With PET-OMAD-S (machine-learned potential), we obtain for intermetallic SrMg5Ga2 in Immm a bulk modulus B0 of 37 GPa.
Calculations on intermetallic Cu2NiSn in P4/mmm with DFT (PBEsol) yield a bulk modulus B0 of 153 GPa.
Calculations on Cr4AuGeC2 in P-6m2 with r2SCAN meta-GGA yield a bulk modulus B0 of 217 GPa.
Calculations on NbAs in I41md with DFT (PBEsol) yield a bulk modulus B0 of 177 GPa. As measured, it has a bulk modulus of 179.6 GPa (tetragonal, powder, 300 K, high-pressure XRD).
Calculations on gold gallium sulfide (AuGaS2) in P42/m (keeping the AuAlS2 lattice) with HSE06 hybrid DFT yield a bulk modulus B0 of 10 GPa.
Calculations on lithium copper nitride (LiCuN) in Pmn21 with SevenNet-0 (machine-learned potential) (remark: doubtful: it relaxed to a cell whose proportions differ from the given one's by over 8%) yield a bulk modulus B0 of 92 GPa.
Calculations on TaNiGa in F-43m with SevenNet-l3i5 (machine-learned potential) yield a bulk modulus B0 of 172 GPa.
Calculations on intermetallic MnFe in Cmmm with MEAM (force field) yield a bulk modulus B0 of 146 GPa.
With DFT (PBEsol), we obtain for GeCO4 in I-4 a bulk modulus B0 of 61 GPa.
Calculations on Ag2HgGeTe4 in Pmn21 with MACE-MPA-0 (machine-learned potential) yield a bulk modulus B0 of 33 GPa.
Calculations on chromium telluride (Cr5Te4) in I4/m with MACE-MPA-0 (machine-learned potential) yield a bulk modulus B0 of 47 GPa.
Calculations on Fe4Ir2GaSi in P-4m2 with DFT (PBEsol) yield a bulk modulus B0 of 240 GPa.
Calculations on Hf2WS5Te in P3m1 with rVV10 yield a bulk modulus B0 of 40 GPa.
Calculations on CoGaAl in P42/mmc with r2SCAN meta-GGA yield a bulk modulus B0 of 136 GPa.
Calculations on intermetallic YPt2Al in P63/mmc with r2SCAN meta-GGA yield a bulk modulus B0 of 138 GPa.
With MACE-MPA-0 (machine-learned potential), we obtain for lanthanum gallium oxide (LaGaO3) in Imma a bulk modulus B0 of 169 GPa. Experimentally, LaGaO3 (Pnma) has a bulk modulus of 165 GPa (second-order Birch-Murnaghan fit to published V-P data).
With r2SCAN meta-GGA, we obtain for Ga4Al3Sb4As3 in Imm2 a bulk modulus B0 of 61 GPa.
With SevenNet-l3i5 (machine-learned potential), we obtain for intermetallic RhAl3 in P63/mmc a bulk modulus B0 of 133 GPa.
Calculations on Rb2Cd2PBi in P4mm with r2SCAN meta-GGA yield a bulk modulus B0 of 24 GPa.
Calculations on intermetallic BaZnAlGa2 in Imm2 with r2SCAN meta-GGA yield a bulk modulus B0 of 54 GPa.
Calculations on In2Ga3P5 in Imm2 with MACE-MPA-0 (machine-learned potential) yield a bulk modulus B0 of 74 GPa.
With DFT (PBEsol), we obtain for XA-type Fe2CoSi a bulk modulus B0 of 247 GPa.
Calculations on copper gallium chloride (CuGaCl4) in I-4 with WC yield a bulk modulus B0 of 10 GPa.
With r2SCAN meta-GGA, we obtain for GeO2 in Pa-3 a bulk modulus B0 of 281 GPa. In the lab, GeO2 (rutile, P42/mnm) shows a bulk modulus of 265 GPa.
With r2SCAN meta-GGA, we obtain for Hf3ZrN2Te2 in P3m1 a bulk modulus B0 of 149 GPa.
Calculations on intermetallic Mo2IrCo in P4/mmm with MACE-MPA-0 (machine-learned potential) yield a bulk modulus B0 of 295 GPa.
With DFT (PBEsol), we obtain for intermetallic TiV2Mo in Immm (keeping the TiV2Cr lattice) a bulk modulus B0 of 245 GPa.
With MACE-MPA-0 (machine-learned potential), we obtain for Cd2Ge2Sb3P in C2 a bulk modulus B0 of 40 GPa.
With DFT (PBEsol), we obtain for strontium calcium iron hydride (SrCaFeH6) in F-43m a bulk modulus B0 of 59 GPa.
Calculations on tantalum tungsten molybdenum carbide (TaWMo2C4) in P3m1 with MACE-MPA-0 (machine-learned potential) yield a bulk modulus B0 of 390 GPa.
With r2SCAN meta-GGA, we obtain for intermetallic VPt in P4/mmm a bulk modulus B0 of 264 GPa.
Calculations on Hg3GeO4 in P1 with MACE-MPA-0+D3(BJ) (machine-learned potential) yield a bulk modulus B0 of 30 GPa.